Calculated properties

* rhombohedral Sb, -1% (0001) biaxial strain: SevenNet-0 (machine-learned potential) atomic volume 31.8 Å3/atom; vs experimental value: unstrained Sb (R-3m): volume 29.99 Å³/atom (78 K, diffraction)
* O6 Ru1 Sr2 Ti1 (No. 123), P = 8 GPa: DFT-PBE atomic volume 11.8 Å3/atom
* BaSrZr2O6 (R3m), +2.25% biaxial strain in the (0001) plane: MACE-MPA-0 (machine-learned potential) atomic volume 15.5 Å3/atom
* Ag3 Br2 Cl2 Cu1 (No. 166), P = 4 GPa: PET-OMAD-S (machine-learned potential) atomic volume 19.1 Å3/atom
* Ag1 Al1 (No. 166): EAM (force field) (remark: doubtful: it relaxed to a cell whose proportions differ from the given one's by over 8%) atomic volume 16.6 Å3/atom
* ordered Ti0.5Hf0.5SeTe (No. 6): optB88-vdW atomic volume 27.2 Å3/atom
* Cd1 Co4 Cu1 O8 (No. 216): CHGNet 0.3.0 (machine-learned potential) atomic volume 10.2 Å3/atom
* ScCdInO4 (R3m), at 5 GPa: SevenNet-0 (machine-learned potential) atomic volume 13.7 Å3/atom
* WNb6 (Fmmm), +2.4% uniaxial strain along [100]: GFN1-xTB (tight binding) atomic volume 18.7 Å3/atom
* Pb1 Se1 Sn1 Te1 (No. 31): rev-vdW-DF2 atomic volume 30.9 Å3/atom
* CuAu-ordered Ga2PAs (P-4m2), +1% biaxial strain in the (100) plane: DFT-PBE atomic volume 22.6 Å3/atom
* Mn2 S3 Zn1 (No. 71), +4.5% [001] uniaxial strain: MACE-MPA-0 (machine-learned potential) (remark: not the ground state) atomic volume 17.5 Å3/atom
* Co1 Ni3 Si8 (No. 47), +1.2% [001] uniaxial strain: MACE-MPA-0 (machine-learned potential) atomic volume 13.3 Å3/atom
* ordered AlTa0.5Nb0.5O4 (No. 8), +0.75% (001) biaxial strain: WC atomic volume 12.0 Å3/atom
* Hf1 N6 Zr5 (No. 187): DFT (r2SCAN) atomic volume 12.0 Å3/atom
* ordered Si0.25Ge0.75 (No. 8): DFT-PBEsol atomic volume 22.2 Å3/atom
* As1 Bi1 K4 Zn1 (No. 160), +0.5% (10-10) biaxial strain: PET-OMAD-S (machine-learned potential) atomic volume 39.7 Å3/atom
* MgSc2HfO6 (Imm2): DFT-PBEsol atomic volume 11.8 Å3/atom
* Al1 As1 In2 Sb2 (No. 44): MACE-MPA-0 (machine-learned potential) atomic volume 31.5 Å3/atom
* ordered PbS0.5Te0.5 (No. 166): SCAN atomic volume 30.1 Å3/atom
* Ru3Co3Ni (R3m), +1.5% uniaxial strain along [0001]: DFT-PBEsol atomic volume 12.0 Å3/atom
* Pt2Ge3 (Pnma), +2.4% uniaxial strain along [001]: DFT (r2SCAN) atomic volume 17.7 Å3/atom
* Al4P2AsSb (Pmm2): DFT-PBEsol atomic volume 23.0 Å3/atom
* ordered Ge0.2Sn0.8C (No. 160): rev-vdW-DF2 atomic volume 15.5 Å3/atom